Calculated properties

Q: What does HSE06+D3(BJ) give for an atomically thin sheet of TiSnTaS6 (Cm, no. 8) (thickness of 2 layers)?
A: The calculated E_gap is 0.00 eV.

Task: estimate the HSEsol result for In3P2As (P6_3mc, no. 186).
Answer: calculated E_gap 0.89 eV

Task: estimate the hybrid DFT (HSE06) result for MgZr (P4/nmm, no. 129).
Answer: calculated E_gap 0.00 eV

Task: estimate the hybrid DFT (HSE06) result for the MnSnSb2O8 (010) surface (Cmmm, no. 65) (6.8-Å-thick slab) (remark: not the ground state; doubtful).
Answer: calculated E_gap 1.09 eV

Q: What does hybrid DFT (HSE06) give for MgCd2S2Te (P3m1, no. 156)?
A: The calculated E_gap is 1.01 eV.

Q: What does hybrid DFT (HSE06) give for the (010) surface of ScZr7 (Immm) (9.8 Å film)?
A: The calculated E_gap is 0.00 eV.

Task: estimate the hybrid DFT (HSE06) result for the YbTl3 (111) surface (Pm-3m, no. 221) (8.2-Å-thick slab) (remark: 4f levels left out).
Answer: calculated E_gap 0.00 eV

Task: estimate the SCAN+rVV10 result for In4GaAs5 (I4/m, no. 87).
Answer: calculated E_gap 0.00 eV
In the lab, In0.8Ga0.2As (alloy, zinc blende, F-43m) shows a band gap of 0.56 eV (film, 77 K, photoluminescence).